Simulation summary

[DFT-PBEsol] MnFeCo2 in #99, uniaxial [100] strain of +0.5% (remark: doubtful): unit-cell edge length c = 6.945 Å, calculated density = 9.226 g cm⁻³, mean NN distance = 2.430 Å, shortest Co–X distance (X in the first shell) = 2.430 Å, maximum first-shell Co–neighbour separation r_max = 2.464 Å, mean transverse strain ε_trans = -0.041 %
[SCAN] Li2ZrF6 in P-31m, -1% biaxial strain in the (0001) plane: average volume per atom = 10.8 Å³ per atom [expt.: unstrained Li2ZrF6 (P-31m): volume = 11.09 Å³/atom (diffraction)]
[MACE-MPA-0 (machine-learned potential)] Ca2LaIrO6 in #148: formation energy per atom = -2.44 eV atom⁻¹
[DFT-PBE] Mg2HfGeO6 in R3, +2.25% biaxial strain in the (0001) plane: direction-averaged hole mass mh (harmonic mean) = 1.079 m₀, mean biaxial stress (tension positive) = 7.994 GPa
[DFT-PBE] VCrSe2 in #12, -1% equibiaxial strain in (001): maximum first-shell Se–neighbour separation r_max = 2.665 Å, out-of-plane strain normal to (001) = 1.051 %
[DFT (LDA)] W3MoSe6Te2 in #25, uniaxial [001] strain of -1% (remark: doubtful): direction-averaged hole mass mh (harmonic mean) = 1.067 m₀
[DFT-PBEsol] InAuAl2P4 in #25: bulk modulus B = 82 GPa
[DFT-HSE06] Al4Se3S in #156: calculated min. direct gap = 3.175 eV
[SevenNet-0 (machine-learned potential)] YIr2Si2 in I4/mmm, at 9 GPa: average volume per atom = 15.9 Å³ per atom [expt.: YIr2Si2 (P4/nmm) at ambient pressure: volume = 16.12 Å³/atom (293 K, diffraction)]
[DFT-PBEsol] BaSrZr2O6 in Pmm2, -3% uniaxial strain along [100]: length of lattice vector a = 4.031 Å, unit-cell edge length b = 8.346 Å, unit-cell edge length c = 4.224 Å, calculated density = 5.882 g cm⁻³, mean NN distance = 2.181 Å, shortest Sr–X distance (X in the first shell) = 2.661 Å
[SevenNet-0 (machine-learned potential)] barium cadmium tantalate (Ba3CdTa2O9) in #164, (0001) plane strained biaxially by +1.5%, remaining dimensions unchanged: strain energy per atom = 6.146 meV/atom, mean biaxial stress (tension positive) = 4.195 GPa
[DFT-r2SCAN] gaspéite (nickel carbonate), AFM, alternating (0001) planes: magnetization M = 0.00 μB/atom
[MACE-MPA-0 (machine-learned potential)] SnSiSe4 in #42: bulk modulus B = 15 GPa
[DFT (LDA)] Ni4AgPdSn2 in #160: density of states within about 0.2 eV of the Fermi energy = 0.614 states/eV per atom
[DFT-PBE] Ge6SSe2Te3 in #5, -1% equibiaxial strain in (001): maximum first-shell Ge–neighbour separation r_max = 3.098 Å, out-of-plane strain normal to (001) = 0.712 %
[DFT-PBEsol] alpha-silicon nitride (remark: doubtful): direction-averaged hole mass mh (harmonic mean) = 1.364 m₀
[DFT-PBE] Pb2BiVO6 in #25: formation energy per atom = -1.42 eV atom⁻¹
[DFT-PBEsol] tricobalt tetrasulfide (Co3S4) in #227, -1% equibiaxial strain in (001): average volume per atom = 13.7 Å³ per atom [expt.: unstrained Co3S4 (Fd-3m): volume = 14.91 Å³/atom (diffraction)]
[DFT-PBEsol] TaNb3P4 in #9, Cc ordering, 38% unlike pairs: formation energy per atom = -1.08 eV atom⁻¹
[DFT-PBEsol] Cd4HgS5 in #156, uniaxial [0001] strain of +0.8%: calculated electronic band gap = 0.47 eV
[DFT-PBEsol] copper(II) fluoride (CuF2), 2D sheet, biaxially strained in plane by +1.2%: calculated electronic band gap = 0.00 eV
[EAM (force field)] hcp gold, strained +5.4% in shear between [1-100] and [0001]: strain energy per atom = 3.256 meV/atom, shear component of the stress tensor = 1.148 GPa
[rev-vdW-DF2] NbMoS4 in #187: density of states within about 0.2 eV of the Fermi energy = 0.442 states/eV per atom
[PBE0@PBE] cubic Y2O3 in Ia-3: calculated min. direct gap = 6.456 eV [expt.: band gap = 5.5 eV]